We ran GGA-PBE on Ta4NbVC4 (C2/m) and found that its lattice constant a is 14.87 Å, its b lattice parameter is 3.129 Å, its cell length c is 5.412 Å, its ρ is 12.17 g/cm^3, its average nearest-neighbor distance is 2.161 Å and its lattice angle β of the conventional cell is 97.03 °.

When Ba2SrTi3O9 (Amm2) is calculated with GGA-PBEsol, the lattice constant a is 3.935 Å, the b lattice parameter is 5.607 Å, the cell length c is 16.84 Å, the ρ is 5.808 g/cm^3, the average nearest-neighbor distance is 2.070 Å and the shortest bond length from O to its first coordination sphere is 1.875 Å.

When Ti3Zr2N5 (R-3m, #166) is calculated with GGA-PBE, the lattice constant a is 3.113 Å, the cell length c is 37.98 Å, the ρ is 6.189 g/cm^3, the average nearest-neighbor distance is 2.179 Å, the shortest bond length from Zr to its first coordination sphere is 2.260 Å and the longest Zr bond length in the first coordination shell is 2.262 Å.

When PtNi (P2, #3) is calculated with GGA-PBE, the lattice constant a is 4.581 Å, the b lattice parameter is 5.375 Å, the cell length c is 4.630 Å, the ρ is 15.62 g/cm^3, the average nearest-neighbor distance is 2.623 Å and the lattice angle β of the conventional cell is 108.8 °.

We ran GGA-PBE on TaZrC2 (P4/mmm, #123) (+0.8% biaxial strain parallel to (001)) and found that its lattice constant a is 3.271 Å, its cell length c is 4.549 Å, its ρ is 10.11 g/cm^3, its average nearest-neighbor distance is 2.275 Å, its shortest bond length from Ta to its first coordination sphere is 2.275 Å and its longest Ta bond length in the first coordination shell is 2.313 Å.

We ran GGA-PBEsol on Mo5B2Si (T2) (at 15 gigapascals) and found that its lattice constant a is 5.910 Å, its cell length c is 10.83 Å, its ρ is 9.299 g/cm^3, its average nearest-neighbor distance is 2.258 Å, its shortest bond length from B to its first coordination sphere is 2.037 Å and its longest B bond length in the first coordination shell is 2.351 Å. Experiment gives Mo5B2Si (T2, I4/mcm) at ambient pressure a density of 8.81 g/cm³. Experiment gives Mo5B2Si (tetragonal, I4/mcm) at ambient pressure a = 5.998, c = 11.027 Å.

We ran GGA-PBEsol on Mn3LiKO6 (C2, #5) (at 4 gigapascals) and found that its lattice constant a is 5.310 Å, its b lattice parameter is 8.364 Å, its cell length c is 5.658 Å, its ρ is 4.204 g/cm^3, its average nearest-neighbor distance is 1.949 Å and its shortest bond length from O to its first coordination sphere is 1.857 Å.

We ran GGA-PBE on RhV3Si2Ge (Pnma, #62) and found that its lattice constant a is 11.35 Å, its b lattice parameter is 3.390 Å and its cell length c is 10.22 Å.

We ran GGA-PBEsol on RuWCN (P-6m2) and found that its lattice constant a is 2.874 Å, its cell length c is 11.20 Å, its ρ is 12.89 g/cm^3, its average nearest-neighbor distance is 2.141 Å, its shortest bond length from W to its first coordination sphere is 2.114 Å and its longest W bond length in the first coordination shell is 2.179 Å.

We ran GGA-PBE on Y5Mn2Fe8 (I41/a) and found that its lattice constant a is 11.47 Å and its cell length c is 7.252 Å.

We ran r²SCAN on MgCd3ZnTe5 (Cm) (+1% biaxial strain in the (001) plane) and found that its lattice constant a is 15.26 Å, its b lattice parameter is 4.599 Å, its cell length c is 11.15 Å, its ρ is 5.232 g/cm^3, its average nearest-neighbor distance is 2.758 Å and its shortest bond length from Mg to its first coordination sphere is 2.791 Å.

When Sn3HfS8 (C2/m, #12) (+1% biaxial strain parallel to (100)) is calculated with r2SCAN+D3(BJ), the lattice constant a is 13.36 Å, the b lattice parameter is 3.681 Å, the cell length c is 12.82 Å, the ρ is 4.718 g/cm^3, the average nearest-neighbor distance is 2.564 Å and the shortest bond length from S to its first coordination sphere is 2.549 Å.

We ran r²SCAN on InSc3N4 (C2/m, #12) (at 6 gigapascals) and found that its lattice constant a is 10.54 Å, its b lattice parameter is 3.197 Å, its cell length c is 5.518 Å, its ρ is 5.539 g/cm^3 and its average nearest-neighbor distance is 2.221 Å.

We ran GGA-PBEsol on BiAuLi2 (F-43m, #216) (at 7.5 gigapascals) and found that its lattice constant a is 6.461 Å, its ρ is 10.34 g/cm^3, its average nearest-neighbor distance is 2.798 Å, its shortest bond length from Bi to its first coordination sphere is 2.798 Å, its longest Bi bond length in the first coordination shell is 2.798 Å and its volume change is -9.908 %. Measurements on BiAuLi2 (F-43m) at ambient pressure find a = 6.65 Å (diffraction).

When AlGaN2 (P3m1, #156) (+0.75% biaxial strain parallel to (0001)) is calculated with GGA-PBE, the lattice constant a is 3.196 Å, the cell length c is 5.129 Å, the ρ is 4.563 g/cm^3, the average nearest-neighbor distance is 1.929 Å, the shortest bond length from Al to its first coordination sphere is 1.912 Å and the longest Al bond length in the first coordination shell is 1.931 Å.

When ScMnNi4In2 (R-3m) is calculated with GGA-PBE, the lattice constant a is 4.366 Å, the cell length c is 21.40 Å, the ρ is 7.957 g/cm^3, the average nearest-neighbor distance is 2.617 Å, the shortest bond length from Ni to its first coordination sphere is 2.594 Å and the longest Ni bond length in the first coordination shell is 3.184 Å.

When W3NbS8 (Pmm2, #25) (-2.4% [001] uniaxial strain) is calculated with PBE+D3(BJ), the lattice constant a is 3.209 Å, the b lattice parameter is 12.01 Å, the cell length c is 5.400 Å, the ρ is 7.189 g/cm^3, the average nearest-neighbor distance is 2.400 Å and the shortest bond length from S to its first coordination sphere is 2.390 Å.

When Mo3Hf2C5 (R-3m, #166) (+1% biaxial strain parallel to (0001)) is calculated with GGA-PBEsol, the lattice constant a is 3.150 Å, the cell length c is 38.38 Å, the ρ is 10.65 g/cm^3, the average nearest-neighbor distance is 2.207 Å, the shortest bond length from C to its first coordination sphere is 2.186 Å and the longest C bond length in the first coordination shell is 2.266 Å.

We ran GGA-PBEsol on Pd2BaSb2 (P4/mmm, #123) (+2% biaxial strain parallel to (001)) and found that its lattice constant a is 4.588 Å, its cell length c is 6.002 Å, its ρ is 7.804 g/cm^3, its average nearest-neighbor distance is 2.898 Å, its shortest bond length from Sb to its first coordination sphere is 2.725 Å and its longest Sb bond length in the first coordination shell is 3.059 Å.

We ran GGA-PBEsol on Zn8S5Se3 (P3m1, #156) and found that its lattice constant a is 3.859 Å, its cell length c is 25.26 Å, its ρ is 4.690 g/cm^3 and its average nearest-neighbor distance is 2.345 Å.

When WMoS2Se2 (P-6m2) (+2.4% biaxial strain in the (0001) plane) is calculated with PBE+D3(BJ), the lattice constant a is 3.291 Å, the cell length c is 12.32 Å, the ρ is 7.214 g/cm^3, the average nearest-neighbor distance is 2.485 Å, the shortest bond length from Se to its first coordination sphere is 2.536 Å and the longest Se bond length in the first coordination shell is 2.536 Å.

We ran GGA-PBEsol on Fe2CoPtNi8 (Amm2) (-1.2% uniaxial strain along [001]) and found that its lattice constant a is 3.556 Å, its b lattice parameter is 4.979 Å, its cell length c is 14.79 Å, its ρ is 10.59 g/cm^3, its average nearest-neighbor distance is 2.418 Å and its shortest bond length from Pt to its first coordination sphere is 2.490 Å.

We ran GGA-PBE on Ni3Pt3RuMn (P4mm, #99) and found that its lattice constant a is 3.836 Å, its cell length c is 7.347 Å, its ρ is 14.09 g/cm^3, its average nearest-neighbor distance is 2.590 Å, its shortest bond length from Ru to its first coordination sphere is 2.596 Å and its longest Ru bond length in the first coordination shell is 2.805 Å.

When SmNiSn4 (Cmcm) is calculated with GGA-PBE, the lattice constant a is 4.274 Å, the b lattice parameter is 20.89 Å and the cell length c is 6.486 Å.

We ran PBE+U on double perovskite MoFeCa2O6 and found that its lattice constant a is 5.479 Å, its b lattice parameter is 5.715 Å, its cell length c is 9.405 Å and its lattice angle β of the conventional cell is 124.9 °. Experimentally, it has b = 5.522 Å (295 K, powder diffraction, on the paper's own axes).

We ran GGA-PBEsol on HgCs2Cl4 (P2_1, #4) (-1.6% biaxial strain parallel to (010)) and found that its lattice constant a is 7.310 Å, its b lattice parameter is 7.464 Å, its cell length c is 9.563 Å, its ρ is 4.111 g/cm^3, its average nearest-neighbor distance is 2.744 Å and its shortest bond length from Cs to its first coordination sphere is 3.374 Å.

When Ho8CoIn3 (P63mc) is calculated with GGA-PBE, the lattice constant a is 10.32 Å and the cell length c is 6.983 Å. When Ho8CoIn3 (P63mc) is measured, a = 10.286, c = 6.903 Å (X-ray powder diffraction).

When Ti2SrBaO6 (Amm2, #38) (+3% biaxial strain parallel to (001)) is calculated with GGA-PBE, the lattice constant a is 8.155 Å, the b lattice parameter is 5.862 Å, the cell length c is 5.649 Å, the ρ is 5.123 g/cm^3, the average nearest-neighbor distance is 2.064 Å and the shortest bond length from Ba to its first coordination sphere is 2.745 Å.

When NbTa2HfC4 (Cm, #8) (-0.75% biaxial strain parallel to (001)) is calculated with r²SCAN, the lattice constant a is 10.50 Å, the b lattice parameter is 3.162 Å, the cell length c is 5.542 Å, the ρ is 12.49 g/cm^3, the average nearest-neighbor distance is 2.231 Å and the shortest bond length from C to its first coordination sphere is 2.217 Å.

We ran GGA-PBEsol on GaAlPSb (P3m1) and found that its lattice constant a is 4.088 Å, its cell length c is 6.779 Å, its ρ is 4.222 g/cm^3 and its average nearest-neighbor distance is 2.450 Å.

We ran PBE+D3(BJ) on MoVS2Se2 (P3m1, #156) (-0.75% biaxial strain parallel to (0001)) and found that its lattice constant a is 3.190 Å, its cell length c is 12.17 Å, its ρ is 5.712 g/cm^3, its average nearest-neighbor distance is 2.410 Å, its shortest bond length from V to its first coordination sphere is 2.332 Å and its longest V bond length in the first coordination shell is 2.481 Å.

We ran r²SCAN on Sr2TiNbO6 (P4/mmm) and found that its lattice constant a is 3.982 Å, its cell length c is 7.954 Å, its ρ is 5.425 g/cm^3 and its average nearest-neighbor distance is 2.135 Å.